First-principles data

When Ga3P2Sb (alloy, F-43m) is measured, the band gap is 1.7 eV (film, spectroscopic ellipsometry). Ga$_3$P$_2$Sb in Cm was studied in r²SCAN, where its computed energy band gap equals 0.30 eV.

Within r²SCAN+SOC, Cd$_2$SnS$_2$Te in P3m1 is found to have a computed energy band gap of 0.00 eV.

Within DD-r²SCANH, Zn4O3S in I-42m (at 12 GPa) is found to have a computed energy band gap of 3.20 eV.

Experiment gives unstrained CdSe (phase not stated) a band gap of 1.67 eV (300 K, direct; zincblende and wurtzite not distinguished). Within PBEsol, CdSe in Fm$\bar{3}$m (+2% biaxial strain in (001), no Poisson relaxation) is found to have a computed energy band gap of 0.00 eV.

Within HSEsol, RaAlInTe$_4$ in I222 (+2.4% strain along [100], no Poisson relaxation) is found to have a computed energy band gap of 1.99 eV.

Within r²SCAN+SOC, Ba$_2$N$_2$H in C2/c (biaxially strained by -2% in the (001) plane) is found to have a computed energy band gap of 0.00 eV.

Zr2Ta2AgAu in P4mm was studied in HSEsol, where its computed energy band gap equals 0.00 eV.

Within r²SCAN0, Be2SSe in P-4m2 (+1.6% uniaxial strain along [110]) is found to have a computed energy band gap of 4.39 eV.